{"formula": "cubic AlMg", "sg": "Pm-3m", "xc": "MEAM (force field)", "volume [Å³/atom]": 19.9}
{"formula": "monoclinic Pb2O3 (lead sesquioxide)", "sg": "P21/c", "case": "+1.2% [100] uniaxial strain", "xc": "DFT-PBEsol", "longest distance from O to its first shell of neighbours [Å]": 2.461, "mean transverse strain [%]": -0.313}
{"formula": "ScNbC2", "sg": "R-3m", "xc": "DFT-r2SCAN", "remark": "doubtful: it includes the strain energy of another functional's geometry", "formation energy [eV/atom]": -0.81}
{"formula": "Se", "sg": "C2/m", "case": "at 4.5 GPa", "xc": "DFT-r2SCAN", "longest distance from Se to its first shell of neighbours [Å]": 3.018, "change in volume [%]": -6.722}
{"formula": "monoclinic SnGeSe4", "sg": "C2", "xc": "DFT (LDA)", "remark": "doubtful: it includes the strain energy of another functional's geometry", "energy relative to the C2/m order [meV/atom]": 0.541}
{"formula": "SiGe", "sg": "Pm", "xc": "HSEsol", "calculated band gap [eV]": 0.86, "lab value": "Si0.5Ge0.5 (alloy, amorphous): optical gap 1.43 eV (film, hydrogenated a-Si,Ge:H, about 50 at.% Ge, magnetron sputtered, Tauc plot)"}
{"formula": "tetragonal Pb3S2Te", "sg": "I4/mmm", "case": "-1.5% [001] uniaxial strain", "xc": "DFT (LDA)", "mean transverse strain [%]": 0.100}
{"formula": "hexagonal InMo3S3", "sg": "P63/m", "xc": "PET-OMAD-S (machine-learned potential)", "elastic constant C44 [GPa]": 29.38, "Poisson's ratio (Hill average)": 0.213, "longitudinal speed of sound in a polycrystal [km/s]": 3.485, "transverse speed of sound in a polycrystal [km/s]": 2.104, "elastic Debye temperature [K]": 259.5}
{"formula": "monoclinic LaKSiS4", "sg": "P21/m", "case": "(001) biaxial strain, ε = +1.2%", "xc": "DFT-r2SCAN", "volume [Å³/atom]": 26.5}
{"formula": "CoPdNi2Si8", "sg": "Cm", "case": "at 1.5 GPa", "xc": "PET-OMat-S (machine-learned potential)", "volume [Å³/atom]": 13.7}
{"formula": "trigonal SnTiO", "sg": "P3m1", "xc": "MACE-MPA-0 (machine-learned potential)", "remark": "doubtful: it relaxed to a cell whose proportions differ from the given one's by over 8%", "elastic constant C44 [GPa]": 6.71, "Poisson's ratio (Hill average)": 0.350}
{"formula": "trigonal VTiBa2S6", "sg": "P-3m1", "case": "ε_biax = +2% in the (0001) plane, all other strains zero", "xc": "SevenNet-0 (machine-learned potential)", "energy relative to the unstrained cell [meV/atom]": 4.742, "mean in-plane stress, positive in tension [GPa]": 1.577}
{"formula": "SnCdSi2O6", "sg": "C2/c", "xc": "SevenNet-0 (machine-learned potential)", "volume [Å³/atom]": 13.3}
{"formula": "orthorhombic Ga3NiY", "sg": "Cmmm", "xc": "PET-OMat-S (machine-learned potential)", "lowest optical phonon at the zone centre (negative if imaginary) [cm⁻¹]": 34.85}
{"formula": "2H-silver", "case": "(0001) biaxial strain, ε = +1.5%", "xc": "PET-OMat-S (machine-learned potential)", "volume [Å³/atom]": 18.1, "lab value": "unstrained Ag (P63/mmc): volume 17.81 Å³/atom (diffraction)"}
{"formula": "sinoite (disilicon dinitride oxide)", "case": "+2% [001] uniaxial strain", "xc": "DFT-r2SCAN", "energy relative to the unstrained cell [meV/atom]": 4.598, "uniaxial stress, positive in tension [GPa]": 6.582}
{"formula": "trigonal Cd2SSe", "sg": "P3m1", "case": "(0001) biaxial strain, ε = +0.75%", "xc": "Stillinger-Weber (force field)", "remark": "without LO-TO splitting", "highest zone-center phonon [cm-1]": 360}
{"formula": "orthorhombic MoCr2RuN4", "sg": "Pmm2", "xc": "DFT-PBEsol", "volume [Å³/atom]": 8.9}
{"formula": "orthorhombic Ti2HfBa3O9", "sg": "Amm2", "case": "-1% [001] uniaxial strain", "xc": "MACE-MPA-0 (machine-learned potential)", "volume [Å³/atom]": 13.7}
{"formula": "rhombohedral SnGeCS", "sg": "R3m", "xc": "PET-OMAD-S (machine-learned potential)", "volume [Å³/atom]": 18.9}
{"formula": "α-NaMnO2", "sg": "C2/m", "xc": "PET-OMat-S (machine-learned potential)", "remark": "not the ground state", "shear modulus (Hill average) [GPa]": 62.39, "Young's modulus (Hill average) [GPa]": 151.5, "Poisson's ratio (Hill average)": 0.214, "longitudinal speed of sound in a polycrystal [km/s]": 6.526, "transverse speed of sound in a polycrystal [km/s]": 3.937, "elastic Debye temperature [K]": 576.9}
{"formula": "Bi2STe2", "sg": "R3m", "case": "at 3 GPa", "xc": "DFT (LDA)", "volume [Å³/atom]": 28.3, "lab value": "Bi2STe2 (R-3m) at ambient pressure: volume 32.48 Å³/atom (diffraction)"}
{"formula": "MoWNb2S6Se2", "case": "2D form", "xc": "DFT-PBEsol", "density of states within about 0.2 eV of the Fermi level [states/eV per atom]": 0.546}
{"formula": "zinc-blende ZnS", "sg": "F-43m", "case": "ε_biax = +2.4% in the (001) plane, all other strains zero", "xc": "DFT (LDA)", "remark": "doubtful", "mean in-plane stress, positive in tension [GPa]": 3.935}
{"formula": "tetragonal Hg2SeTe", "sg": "P-4m2", "xc": "DFT-PBE", "volume [Å³/atom]": 33.7}
{"formula": "monoclinic Ga4Tl4SSe7", "sg": "Pm", "xc": "PET-MAD-S 1.6+D3(BJ) (machine-learned potential)", "bulk modulus [GPa]": 30}
{"formula": "trigonal ZnCdMgO3", "sg": "P3m1", "xc": "revPBE", "electron effective mass [m_e]": 0.16}
{"formula": "trigonal FePb2Se2Te", "sg": "P3m1", "xc": "DFT-PBEsol", "formation energy [eV/atom]": -0.18}
{"formula": "monoclinic GaIn2N3", "sg": "Cm", "xc": "GFN1-xTB (tight binding)", "volume [Å³/atom]": 15.7}
{"formula": "monoclinic AlGaIn2N4", "sg": "Cm", "case": "+2.25% [100] uniaxial strain", "xc": "BLYP", "electron effective mass [m_e]": 0.11}
{"formula": "orthorhombic SrTiO3 (strontium titanate)", "sg": "Imma", "case": "(001) biaxial strain, ε = -2.4%", "xc": "DFT-PBE", "lattice constant a [Å]": 5.436, "lattice constant b [Å]": 7.680, "lattice constant c [Å]": 5.666, "density [g/cm³]": 5.152, "mean distance to the nearest neighbour [Å]": 2.079, "shortest distance from Ti to its first shell of neighbours [Å]": 1.934, "lab value": "unstrained SrTiO3 (tausonite, cubic perovskite, Pm-3m): density 5.12 g/cm³"}
{"formula": "CaCu5-type Co5La", "sg": "P6/mmm", "xc": "SevenNet-l3i5 (machine-learned potential)", "formation energy [eV/atom]": -0.07}